Crystal, Symmetry, System, Method, Remark, Average volume per atom [Å^3/atom], experimental value
AgAlTe2, "P-4m2, #115", -, LDA, -, 29.2, AgAlTe2 (I-42d): volume = 29.31 Å³/atom (diffraction)
Cd6ZnS7, "R3m, #160", -, r²SCAN+rVV10, -, 24.2, -
cubic SrF2, "Fm-3m, #225", -, PET-OMAD-S (machine-learned potential), -, 15.9, volume = 15.54 Å³/atom (diffraction)
HfZrRh2As2, "P-4m2, #115", -, PBEsol+U, -, 18.2, -
Bi2Ge2O7, "C2/m, #12", P = 12 GPa, r2SCAN, -, 12.2, -
AlB3N4, "Cm, #8", "ε_[100] = +0.8%, uniaxial", rev-vdW-DF2, -, 8.6, -
CaAg2Te2, "P-3m1, #164", -, PET-OMat-S (machine-learned potential), -, 28.0, -
InAsS4, "I-4, #82", -, PBEsol, -, 25.1, -
LaCuAl3, I4mm, -, r²SCAN+rVV10, -, 19.4, -
NbVF6, I4/mmm, +1% uniaxial strain along [110], CHGNet 0.3.0 (machine-learned potential), doubtful, 17.2, -
Sn2Si3, "C2/m, #12", -, SevenNet-0 (machine-learned potential), -, 25.9, -
NaAgF2, "P2_1/m, #11", "ε_[100] = +2%, uniaxial", CHGNet 0.3.0 (machine-learned potential), -, 14.4, -
Y2ZnAl, "P4/mmm, #123", -, PBEsol, -, 22.3, -
Ru5NiAl6, "P4/mmm, #123", -, PET-OMat-S (machine-learned potential), -, 13.3, -
In2PBi, "I-42d, #122", -, MS0, -, 31.3, -
In5PBi2Sb2, "R3m, #160", -, LDA, -, 33.0, -
ZrPbO4, Cmmm, -, PBEsol, -, 13.4, -
BiSbSe2Te, "P2_1/m, #11", P = 3 GPa, sX-LDA, -, 26.8, -
HgIn4Sb4S, "R3m, #160", -, PET-OMat-S (machine-learned potential), -, 34.9, -
BaZrAs2O8, "P-3, #147", -, LDA, -, 15.0, -
CaMg2PdPt, "Cmcm, #63", -, PET-MAD-S 1.6 (machine-learned potential), -, 20.7, -
Fr6Se2IBr, "P-6m2, #187", -, PBEsol, -, 56.1, -
NaK2F3, "I4/mmm, #139", -, PBEsol, -, 16.9, -
Na2CrOCl5, Cm, -, r2SCAN, -, 23.6, -
CaGe, "Cmcm, #63", -, MACE-MPA-0 (machine-learned potential), -, 24.9, -
Rb2TeO3, P321, -0.75% biaxial strain in the (0001) plane, r²SCAN-L, -, 22.5, unstrained Rb2TeO3 (C2/m): volume = 22.73 Å³/atom (diffraction)
SrZn2N2, "P-3m1, #164", -, LDA, -, 12.7, -
CuZn2BS4, "I-4, #82", -, HSEsol, -, 16.4, -
BiSeO, I4/mmm, +2% uniaxial strain along [001], SCAN+rVV10, -, 20.6, -
Zr3S4Te2, "P-3m1, #164", "(0001) biaxial strain, ε = +0.5%", LDA, -, 23.5, -
LaZr2Ni, "P4/mmm, #123", -, PET-OMat-S (machine-learned potential), -, 22.1, -
ZrVP, "I4/mmm, #139", -, r²SCAN+D3(BJ)-ATM, -, 15.3, ZrVP (Pnma): volume = 15.39 Å³/atom (diffraction)